Task: estimate the PET-MAD-S 1.6 (machine-learned potential) result for Ga2Ru3Mo3 in No. 160.
Answer: average volume per atom 14.5 Å³/atom

Q: What does PBEsol give for Co4FeSi2 in No. 166?
A: The average volume per atom is 11.2 Å³/atom.

Q: What does vdW-DF give for GaTi3C in No. 221?
A: The average volume per atom is 15.0 Å³/atom.

Q: What does HSE06 give for AgCu in No. 11?
A: The average volume per atom is 15.0 Å³/atom.

Task: estimate the PET-MAD-S 1.6 (machine-learned potential) result for GaAuAg2F6 in No. 12.
Answer: average volume per atom 14.0 Å³/atom

Q: What does r²SCAN give for Ca3CoO in Pm-3m (spins parallel)?
A: The average volume per atom is 21.6 Å³/atom.

Q: What does PET-OMAD-S (machine-learned potential) give for AlAg2AuSc4 in No. 166?
A: The average volume per atom is 19.1 Å³/atom.

Task: estimate the EAM (force field) result for Ti3Co4Al in P4/mmm.
Answer: average volume per atom 14.0 Å³/atom

Q: What does r²SCAN give for AlAgNiHf in No. 216?
A: The average volume per atom is 15.6 Å³/atom.

Q: What does rev-vdW-DF2 give for PbS in No. 63 (at 6 GPa)?
A: The average volume per atom is 23.3 Å³/atom.
In the lab, PbS (Fm-3m) at ambient pressure shows a volume of 26.06 Å³/atom (250 K, diffraction).

Task: estimate the r2SCAN+D3(BJ)-ATM result for C7H4BrNS in No. 4.
Answer: average volume per atom 12.7 Å³/atom

Task: estimate the MACE-MPA-0 (machine-learned potential) result for Ag5Al7 in Amm2.
Answer: average volume per atom 16.7 Å³/atom

Task: estimate the r²SCAN result for Pd7Cr3 in No. 12 (spins ferromagnetic).
Answer: average volume per atom 14.9 Å³/atom

Q: What does PET-MAD-S 1.6+D3(BJ) (machine-learned potential) give for C7H8N4S in P21 (at 1 GPa)?
A: The average volume per atom is 9.3 Å³/atom.
Experiment gives C7H8N4S (P21) at ambient pressure a volume of 10.49 Å³/atom (296 K, diffraction).

Q: What does PET-MAD-S 1.6 (machine-learned potential) give for AlZnCsP2 in No. 12?
A: The average volume per atom is 25.7 Å³/atom.

Task: estimate the r2SCAN+D3(BJ) result for beta-TeO2 (+1.6% uniaxial strain along [001]).
Answer: average volume per atom 15.3 Å³/atom
Experiment gives unstrained TeO2 (Pbca) a volume of 15.36 Å³/atom (diffraction).